Computed values

Formula; Space group; System; Theory; Ionization energy [eV]; experimental value
rhombohedral In3GaAsSb3(11-20) surface; R3m, #160; 4.5 Å thick; r2SCAN+D3(BJ); 5.10; -
tetragonal B2CS(110) surface; I-42d, #122; 8.8 Å thick; HSEsol; 5.55; -
rhombohedral LiSbF6(10-10) surface; R-3, #148; 4.5 Å thick; HSE06; 8.15; -
Hf2PtSe3Te3; -; point defect S_{Se} (site 2 of 3) in a sheet, 1-in-9 replacement; LDA; 5.14; -
orthorhombic GaAl2As3(110) surface; Cmc21, #36; 12.0 Å thick; HSEsol; 5.77; -
trigonal Th2N2S(11-20) surface; P-3m1, #164; 15.9 Å thick; r2SCAN; 3.70; -
KNaTl2O2; Cm; (010) surface, 3.5 Å film; r2SCAN+D3(BJ)-ATM; 3.54; -
Ba4PbAt4; -; (001)-oriented film, approximately 11 Å thick, indexed in the ordered unit cell, with Cl on the outermost At sites; PBEsol; 2.65; -
rhombohedral ZrS2; R-3m, #166; two-dimensional (2D) nanosheet, 2-layer; HSE06+D3; 7.07; ZrS2 (P-3m1): ionisation energy 6.9 eV (single crystal, (001) face, photoemission threshold)
tetragonal NaLiTe(100) surface; P4/nmm, #129; 9.0 Å thick; WC; 4.52; -
ZrSn2Se6; -; two-dimensional (2D) nanosheet; PBEsol; 6.05; -
monoclinic ScGaN2(010) surface; Cm, #8; 5.1 Å thick; HSE06; 4.95; -
tetragonal NaMg2AlS4(100) surface; I-42m, #121; 15.0 Å thick; BLYP; 5.73; -
orthorhombic PtSnS(100) surface; Pca21, #29; 12.2 Å thick; HSE12; 5.09; -
orthorhombic SrMoO4(100) surface; Cmcm, #63; 3.8 Å thick; TASK; 7.47; -
monoclinic Cu2HgGeS3Te(010) surface; Cm, #8; 4.0 Å thick; PBEsol; 5.68; -